When beta-nickel monoaluminide is calculated with DFT-LDA, the compression modulus is 190 GPa. Experiment gives NiAl (Pm-3m) a bulk modulus of 166 GPa. When indium phosphide [R-3m, No. 166] is calculated with GFN1-xTB (tight binding), the compression modulus is 51 GPa. In experiments on InP (F-43m), the bulk modulus is 71 GPa (from measured elastic constants). When ZnCuTe2 [P4/mmm] is calculated with MACE-MPA-0 (machine-learned potential), the compression modulus is 55 GPa. When AgLiS [Cmcm, No. 63] is calculated with DFT (PBEsol), the compression modulus is 23 GPa. When cubic PTO [Pm-3m, No. 221] is calculated with vdW-DF2, the compression modulus is 157 GPa. Experiment gives PbTiO3 (tetragonal perovskite, P4mm) a bulk modulus of 82.4 GPa (powder, 298 K, Birch-Murnaghan fit, K0' fixed at 4, diamond-anvil X-ray diffraction). We ran MACE-MPA-0 (machine-learned potential) on ScInGa2O6 [R3, No. 146] and found that its compression modulus is 176 GPa. We ran PET-OMat-S (machine-learned potential) on Ga2AlSb2As [P3m1, No. 156] and found that its compression modulus is 50 GPa. When Ga2AlAs2Sb [I-4m2, No. 119] is calculated with PET-MAD-S 1.6 (machine-learned potential), the compression modulus is 62 GPa. When alpha-aluminium fluoride [R-3c, No. 167] is calculated with DFT (PBE), the compression modulus is 35 GPa. Measurements on it find a bulk modulus of 53.06 GPa (powder, 295 K, diamond-anvil X-ray diffraction). We ran DFT-LDA on SnSi5 [I-4m2, No. 119] and found that its compression modulus is 85 GPa. When Ru3Sb4 [C2/m, No. 12] is calculated with PET-OMAD-S (machine-learned potential), the compression modulus is 131 GPa. When Zn6S5Te [Cm, No. 8] is calculated with PET-OMAD-S (machine-learned potential), the compression modulus is 69 GPa.